DFT results

ordered TaAs0.5P0.5 (space group R3m) by MACE-MPA-0 (machine-learned potential) (remark: without LO-TO splitting) → highest Γ-point phonon frequency 351 1/cm
Be2GeP4Si (space group I-4) by r²SCAN → lattice constant a 5.151 Å, lattice constant c 10.30 Å, ρ_calc 2.950 g/cc, mean NN distance 2.201 Å
GaZn (space group R-3m) by r²SCAN → atomic volume 16.1 Å³ per atom
GaGePt (space group F-43m) by r²SCAN (remark: without LO-TO splitting) → highest Γ-point phonon frequency 163 1/cm
C2GeSc6Si (space group Fm-3m), under biaxial strain of +1.6% in the (001) plane, other dimensions fixed by HSE → lowest zone-center optical phonon frequency (negative if imaginary) 81.37 1/cm
GeHf5N8 (space group R-3m) by HSE → theoretical bandgap energy 1.74 eV
2H delafossite AgAlO2 by WC → relative energy vs. the R-3m polymorph -0.04 meV/atom
BaBi2O6Pd (space group R3) by HSE → theoretical lowest direct band-gap energy E_dir 2.457 eV
Ag4AsCuGa (space group P4/mmm) by optB88-vdW (remark: doubtful: it includes the strain energy of another functional's geometry) → E_form 0.12 eV atom⁻¹
V3Mo2 (space group I4/mmm) by HSE12+SOC → density of states within about 0.2 eV of the Fermi energy 0.739 states/eV per atom
Cu2SrTe2 (space group I4/mmm) by r²SCAN+D4 (remark: doubtful: it includes the strain energy of another functional's geometry) → E_form -0.72 eV atom⁻¹
InY2 (space group P6_3/mmc), -1.2% axial strain in the [1-100] direction by r²SCAN → lattice constant a 5.354 Å, lattice constant c 6.785 Å, ρ_calc 5.716 g/cc, mean NN distance 3.193 Å, min. Y–1NN distance 3.093 Å, distance from yttrium to the furthest atom in its first coordination sphere 3.564 Å; vs expt.: unstrained InY2 (P63/mmc): a = 5.36, c = 6.765 Å (powder)
D03 AlFe3 by PBEsol+DMFT → max. long-lived d moment (PM state) 2.294 μB, largest instantaneous d-electron local moment 2.597 μB
Cd5HgTe6 (space group P31m) by r²SCAN → ρ_calc 5.987 g/cc, mean NN distance 2.839 Å, lattice constant a 8.024 Å, lattice constant c 7.601 Å, ⟨dNN⟩ (Te site, 4-fold coordination) 2.841 Å
BaSrCa2O2Te2 (space group P3m1) by HSE → theoretical bandgap energy 2.74 eV
FrNa2AsS4 (space group I-42m), +2.25% biaxial strain in the (100) plane by GGA-PBEsol → theoretical lowest direct band-gap energy E_dir 2.060 eV
MgOSc2 (space group R3m) by GGA-PBEsol → stiffness matrix element C13 36.28 GPa, stiffness matrix element C33 154.9 GPa, stiffness matrix element C44 11.00 GPa, ħω_p (directional average) 3.255 eV, bare in-plane plasma frequency ωp,ab 3.693 eV, intraband plasma frequency ωp (E ∥ c) 2.125 eV
MgCo5 (space group P-62m), on the lattice of MgRh5 by DFT-LDA (remark: doubtful: a control may not isolate what it is meant to, or may not be quite as described) → largest local spin magnetic moment μ_spin 1.690 μB
Al2As4Ga3Sb (space group R3m) by HSE03 → atomic volume 24.2 Å³ per atom
Ba2GeN4Si (space group I-4) by GGA-PBEsol → E_form -0.88 eV atom⁻¹
HgNbRh2 (space group I4/mmm), under biaxial strain of -1% in the (001) plane by r²SCAN (remark: without LO-TO splitting) → highest Γ-point phonon frequency 192 1/cm
Ag3GaMg4 (space group P4/mmm) by SevenNet-l3i5 (machine-learned potential) → atomic volume 18.8 Å³ per atom
AgIn2PSe2 (space group I-4m2), under biaxial strain of +1% in the (001) plane by r²SCAN → theoretical lowest direct band-gap energy E_dir 0.305 eV
Al7As3InN5 (space group Pm) by TM → atomic volume 14.7 Å³ per atom